Computed values

[HSE06] calcite-type GaBO₃, neutral missing Ga atom (v_Ga), 40-atom host supercell: calculated widest gap in the density of states around EF = 4.751 eV, calculated E_gap (HOMO-LUMO) = 0.000 eV, total magnetization of the cell = 3 μB, maximum local spin moment = 0.254 μB
[PBE] tetragonal SrC2 (I4/mmm), La substituting for Sr, 1 in 8 (remark: doubtful: the moment doesn't fit the electron count, so bands are partly filled on this k-mesh): calculated widest gap in the density of states around EF = 1.337 eV, calculated E_gap (HOMO-LUMO) = 0.000 eV
[HSEsol] InGaZnO₄ (R3m, rhombohedral): calculated widest gap in the density of states around EF = 2.905 eV, calculated E_gap (HOMO-LUMO) = 2.905 eV [observed: InGaZnO4 (phase not stated): band gap = 3.4 eV]
[HSE06@PBE] HfSnO₄ (Cmmm, orthorhombic), neutral missing O atom (v_O) (next to 2 Hf and 1 Sn), -0.75% biaxial strain in the (001) plane ({001} in the parent tetragonal cell), 24-atom supercell: calculated widest gap in the density of states around EF = 3.467 eV, calculated E_gap (HOMO-LUMO) = 3.467 eV
[PBE0@PBE] LiGeNbO₅ (Pnma, orthorhombic): calculated widest gap in the density of states around EF = 6.257 eV, calculated E_gap (HOMO-LUMO) = 6.257 eV
[HSEsol] ZrTi3O8 (Cmmm), neutral Zr-on-Ti antisite (site 1 of 2), 24-atom cell: calculated widest gap in the density of states around EF = 3.660 eV, calculated E_gap (HOMO-LUMO) = 3.660 eV
[PBE] sulvanite-type Cu₃TaS₄, Ni replacing Cu (Ni_Cu), 1 of 12 replaced: calculated widest gap in the density of states around EF = 1.582 eV, calculated E_gap (HOMO-LUMO) = 0.000 eV [observed: undoped Cu3TaS4 (P-43m): band gap = 2.75 eV (powder, optical measurement)]
[PBE0@PBE] InGaS₃ (R32, rhombohedral): calculated widest gap in the density of states around EF = 1.827 eV [observed: InGaS3 (P61): band gap = 2.73 eV (imaging spectroscopic ellipsometry)]
[PBE+D3(BJ)] AlB₅N₃P₃ (Cm, monoclinic): calculated widest gap in the density of states around EF = 0.424 eV, calculated E_gap (HOMO-LUMO) = 0.424 eV
[HSE06@PBE] wurtzite AlN (P63mc), neutral N interstitial, 36-atom cell: calculated widest gap in the density of states around EF = 1.904 eV, calculated E_gap (HOMO-LUMO) = 1.736 eV, total magnetization of the cell = 1 μB, maximum local spin moment = 0.211 μB [observed: undoped AlN (adamantine, P63mc): band gap = 6.2 eV (300 K)]
[r2SCANh] CdMgSSe (R3m, rhombohedral): calculated widest gap in the density of states around EF = 2.555 eV, calculated E_gap (HOMO-LUMO) = 2.555 eV
[PBE+D4] Mg₂ZnO₃ (P3̄m1, trigonal): calculated widest gap in the density of states around EF = 2.805 eV, calculated E_gap (HOMO-LUMO) = 2.805 eV